Calculated properties

According to DFT-LDA, the point defect S_Se (next to 4 Ca and 2 Y) in calcium yttrium selenide (CaYSe2) [#123] (5% S) has a near-Fermi-level density of states (DOS, window half-width ≈ 0.4 eV) of 0.308 states/eV per atom.
At the SevenNet-0 (machine-learned potential) level, Cd substituting for Al (site 1 of 2) in HgAl2S4 [I-4] (1 in 10) shows a substitution energy E_sub of 2.07 eV.
According to DFT (PBEsol), a neutral Te vacancy (next to 2 In) in In2Ga2STe5 [Cm] (30-atom cell) has a theoretical energy gap between occupied and unoccupied states of 0.000 eV.
According to HSE06 hybrid DFT, a neutral H vacancy (site 2 of 2) in CsH4MnO2F4 [C2/c] (24-atom cell) (remark: doubtful) has a theoretical widest DOS gap near the Fermi level EF of 3.352 eV.
According to HSE06 hybrid DFT, Cs6RbKAu4P4 [#8] has a ρ of 5.509 g/cm^3, an average nearest-neighbour interatomic distance of 2.997 Å, a lattice constant a of 13.02 Å, a lattice constant b of 13.40 Å, a cell length c of 7.641 Å and a β angle of the conventional unit cell of 124.0 deg.
At the HSE06 hybrid DFT level, the (110) surface of intermetallic TiCoNiZn [#216] (10.2 Å film) shows a vacuum work function of 4.49 eV.
At the r²SCAN+D3(BJ) level, a 2D sheet of tantalum sulfide (TaS5) [#11] (1 layer) shows a formation energy of -0.57 eV per atom.
According to r2SCAN meta-GGA, the (100) surface of intermetallic Hf2Au2In [#136] (11.2 Å film) has a vacuum work function of 4.27 eV.
At the mBEEF level, the point defect Al_Zn in intermetallic PtAu2Zn [#99] (1 in 8) shows a near-Fermi-level density of states (DOS, window half-width ≈ 0.4 eV) of 0.306 states/eV per atom.
According to r2SCAN meta-GGA, the point defect Te_Cu (site 2 of 2) in kesterite Cu2ZnGeS4 [#82] (1 in 8) has a theoretical widest DOS gap near the Fermi level EF of 0.310 eV and a theoretical energy gap between occupied and unoccupied states of 0.277 eV. When undoped Cu2ZnGeS4 (I-4) is measured, the band gap is 2.07 eV (300 K, optical transmission).
According to PET-OMat-S (machine-learned potential), the point defect Au_Ta in gamma′-TaCo3 (1 in 8) has a substitution energy E_sub of 2.89 eV.
At the WC level, indium aluminum nitride (In5AlN6) [#156] shows a theoretical energy gap between occupied and unoccupied states of 0.000 eV.
According to DFT (PBEsol), intermetallic Mg3Ir2CuIn3 [#189] has a C44 of 44.39 GPa, a Poisson's ratio (Hill) of 0.312, a speed of sound (longitudinal, polycrystalline) of 4.223 km s⁻¹, a transverse sound velocity vt of the polycrystalline aggregate of 2.209 km s⁻¹ and an elastic Debye temperature θD of 283.6 K.
At the HSE06 hybrid DFT level, K3ScH4F2 [P-1] shows a formation energy of -1.38 eV per atom.
According to mBEEF, intermetallic Co2Al5 [#194] has a near-Fermi-level density of states (DOS, window half-width ≈ 0.4 eV) of 0.259 states/eV per atom.
According to DFT (PBEsol), a sheet of ZrCl has a vacuum work function of 4.43 eV.
At the HSEsol level, the (010) surface of hafnium tantalum carbide (Hf5TaC6) [#12] (9.7 Å film) (remark: doubtful: it includes the strain energy of another functional's geometry) shows a surface energy γ of 3.96 J/m2.
According to rev-vdW-DF2, zirconium titanium tin selenide (ZrTi2SnSe8) [#3] has a formation energy of -0.95 eV per atom.
At the r2SCAN meta-GGA level, In6P2As3Sb [#156] shows a lattice constant a of 3.969 Å and a cell length c of 20.31 Å.
At the SG4 level, the (10-10) surface of scandium iridium oxide (Sc3IrO) [#167] (7.0 Å film) shows a theoretical band gap of 0.00 eV.
According to HSE06 hybrid DFT, intermetallic MoRu3Ni2 [#38] has a theoretical band gap of 0.00 eV.
According to DFT-LDA, the (10-10) surface of intermetallic Mg5Cu [#189] (13.8 Å film) (remark: doubtful: it includes the strain energy of another functional's geometry) has a surface energy γ of 0.88 J/m2.
At the WC level, the (010) surface of Ag2HgGeSSe3 [#8] (12.4 Å film) shows an electron affinity (EA) of 4.90 eV.
According to DFT (PBEsol), the point defect P_Se (site 2 of 2) in a sheet of Mo2SSe2Te (1 in 12) (remark: doubtful) has a valence band maximum below the vacuum level of 4.86 eV.
At the HSE06 hybrid DFT level, the neutral point defect V_Cu in Cu2CdSnS3Se [#8] (32-atom cell, from the pure elements) (remark: doubtful: it includes the strain energy of another functional's geometry) shows an E_form of 1.53 eV.
According to HISS, HfZr11Al12 [Imm2] has a near-Fermi-level density of states (DOS, window half-width ≈ 0.4 eV) of 0.485 states/eV per atom.
According to HSE06 hybrid DFT, the point defect Fe_Al (3-fold site) in D011 NiAl3 (1 in 24) has a substitution energy E_sub of 0.61 eV.
At the r²SCAN+SOC level, the (11-20) surface of NbPtCu [P-6m2] (4.3 Å film) (remark: doubtful: it includes the strain energy of another functional's geometry) shows a surface energy γ of 2.17 J/m2.
At the r²SCAN+rVV10 level, the point defect La_Ba in barium titanium ruthenium oxide (Ba2TiRuO6) [#139] (1 in 6) shows a near-Fermi-level density of states (DOS, window half-width ≈ 0.4 eV) of 0.222 states/eV per atom, a spin polarisation of the electronic states near the Fermi level of -95.61 %, a total spin moment per cell of 5 Bohr magnetons and a largest atomic spin magnetic moment of 1.110 Bohr magnetons.
At the vdW-DF2 level, scandium gold selenide (Sc4AuSe3) [#13] shows a near-Fermi-level density of states (DOS, window half-width ≈ 0.4 eV) of 0.615 states/eV per atom.
At the HSE06 hybrid DFT level, the point defect Zr_La in double perovskite NaLaFeWO6 (1 in 4) shows a substitution energy E_sub of 1.63 eV.
According to r2SCAN meta-GGA, the point defect Fe_Zn in wurtzite ZnSe [#186] (12.5% Fe) has a lattice constant a of 4.001 Å, a cell length c of 6.576 Å, an average of the 4 shortest interatomic distances from the doping site of 2.460 Å and a lattice volume change on a per-atom basis of 0.275 %.